{"compound": "monoclinic intermetallic Ti2Nb4Ni9", "space_group": "C2/m, monoclinic", "method": "DFT-r2SCAN", "heat of formation [eV atom⁻¹]": -0.17}
{"compound": "IrYF6", "space_group": "R-3", "method": "DFT-r2SCAN", "remark": "doubtful: it relaxed to a cell whose proportions differ from the given one's by over 8%", "heat of formation [eV atom⁻¹]": -2.95}
{"compound": "tetragonal vanadium arsenide VAs", "space_group": "I41md, tetragonal", "method": "DFT-PBEsol", "calculated band gap Eg [eV]": 0.00, "expt.": "VAs (Pnma): band gap 0 eV (metallic, no gap)"}
{"compound": "trigonal ordered HgMnSe0.5Te1.5", "space_group": "P3m1, trigonal", "system": "with the lattice vectors of Hg2Zn2SeTe3", "method": "DFT-PBEsol", "total magnetic moment per atom [μB per atom]": 1.23}
{"compound": "hexagonal iron selenide FeSe", "space_group": "P63/mmc, hexagonal", "method": "DFT-PBEsol", "average DOS within approximately ±0.2 eV of the Fermi level [states/eV per atom]": 1.066, "average vF [10⁵ m/s]": 2.848, "electron spin polarization in an energy window around EF [%]": -39.20, "maximum local spin moment [μ_B]": 2.011}
{"compound": "orthorhombic intermetallic Fe3Pt4In", "space_group": "Pmmm, orthorhombic", "system": "with the lattice vectors of Fe3Pt4Al", "method": "DFT (LDA)", "calculated band gap Eg [eV]": 0.00}
{"compound": "triclinic C10H10O4Se2", "space_group": "P-1, triclinic", "system": "with the lattice vectors of C10H10O4S2", "method": "r2SCAN+D3(BJ)", "calculated lowest direct bandgap [eV]": 3.120}
{"compound": "BaB2HfO6", "space_group": "R-3", "method": "LC-ωPBE", "calculated band gap Eg [eV]": 12.34}